Calculated properties

Ag2AsS3 (Imm2), -4.5% biaxial strain in the (100) plane by DFT (PBEsol) → mean atomic volume 20.3 A^3/atom
Cr3Si (Pm-3n) by HSE12s+SOC → mean atomic volume 10.9 A^3/atom; vs experiment: volume = 11.81 Å³/atom (diffraction)
tetragonal AsRu₂SiSr (#107) by rev-vdW-DF2 → mean atomic volume 18.8 A^3/atom
TiInSeS (R3m) by r2SCAN+SOC → mean atomic volume 22.2 A^3/atom